Computed values

crystal  space group  case  theory  remark  result  experiment
Ca3HfZr2N6  C2/m  (100) surface, 7.0 Å film  r2SCAN+rVV10  -  computed smallest direct gap 1.114 eV  -
ZrGeO4  I41/amd  (110) surface, 11.9 Å film  HSE06 hybrid DFT  -  surface energy 1.13 J/m2  -
FeCo3Pd2(10-10) slab  P-3m1  4.5 Å film  HSEsol  doubtful: the run may have ended in a false, metastable or unconverged electronic or spin state  net moment 1.63 μB/atom  -
Al2GeTe  I-42d  (110) surface, 19.0 Å film  PBEsol+D3  -  electron affinity 4.29 eV  -
Ag2CdSiS4  I-42m  (100) surface, 8.3 Å film  DFT-LDA  -  electron affinity 5.62 eV  -
NbNiAl2(110) slab  P4/mmm  4.0 Å film  BLYP  doubtful: it includes the strain energy of another functional's geometry  surface energy 1.12 J/m2  -
ilmenite-type ZnSnO3(0001) slab  R-3  4.7 Å film  DFT-LDA  -  ionization energy 7.17 eV  -
ZrSiO4  C2/c  -  r2SCAN meta-GGA  -  volume 9.9 Å³/atom  ZrSiO4 (I41/amd): volume = 10.86 Å³/atom (diffraction)
InAuCuBi  P3m1  -  PET-MAD-S 1.6 (machine-learned potential)  -  bulk modulus 80 GPa  -
CaRu2O6  P-31m  -  r2SCAN meta-GGA  -  energy of formation -1.56 eV/atom  -
TaNb2Mo3  Cmmm  -  DFT (PBEsol)  -  density of states within about 0.2 eV of the Fermi level 0.645 states/eV per atom; shear modulus (Hill average) 81.53 GPa; Young's modulus (Hill average) 219.3 GPa; Poisson's ratio (Hill average) 0.345; longitudinal speed of sound in a polycrystal 5.566 km/s; transverse speed of sound in a polycrystal 2.708 km/s  -
Sr3AlO4H  I4/mcm  neutral O vacancy, 36-atom cell, from the pure elements  vdW-DF-C09  doubtful: it includes the strain energy of another functional's geometry  defect formation energy 6.50 eV  -
Ba2N6BrCl  Pm  -  PBEsol+D3  doubtful: it includes the strain energy of another functional's geometry  energy of formation -1.15 eV/atom  -
Ga5Al2As5Sb2  Cm  neutral Sb vacancy (VSb) (next to 4 Ga), 42-atom cell  HSEsol  doubtful  net spin moment of the cell 1 μB  -
4Hb-TaS2  -  Ta-site Na (NaTa) (site 2 of 2), 1 in 12  rVV10  -  density of states within about 0.4 eV of the Fermi level 0.508 states/eV per atom  -
Rb2NiCl5  I4mm  -  r2SCAN meta-GGA  -  density 2.880 g/cm³; mean distance to the nearest neighbour 2.526 Å; lattice constant a 7.080 Å; lattice constant c 9.360 Å; mean distance from Rb to its 10 nearest neighbours 3.461 Å  -
3C-Ag(311) slab  -  12.2 Å film  r2SCAN+rVV10  doubtful: it includes the strain energy of another functional's geometry  surface energy 1.29 J/m2  Ag (Fm-3m): mean surface energy = 1.14 J/m² (crystal-vapour)
stannite Cu2HgSnTe4  -  Sn-site Bi (BiSn), 1 in 4  DFT (PBEsol)  doubtful  net spin moment of the cell 0.131 μB; largest spin moment on one atom 0.007 μB  -
ZrW2O8  P-3m1  -  HSE06+D3  -  volume 16.8 Å³/atom  ZrW2O8 (P213): volume = 17.44 Å³/atom (diffraction)
NaAgF2  C2/m  -  DFT (PBEsol)  -  elastic Debye temperature 182.2 K  -
CuZn2GaSe4  R3m  -  DFT (PBEsol)  -  density of states within about 0.4 eV of the Fermi level 0.207 states/eV per atom  -
La2Ag3Cu2  C2/m  neutral La vacancy (VLa), 28-atom cell  HSE06 hybrid DFT  -  density of states within about 0.4 eV of the Fermi level 0.465 states/eV per atom  -
SrSn2Te3  C2/m  (010) surface, 13.7 Å film  HISS  -  computed band gap 0.49 eV  -
Ca2MgV2O8  R-3m  -  DFT-LDA  doubtful: it includes the strain energy of another functional's geometry  energy of formation -2.97 eV/atom  -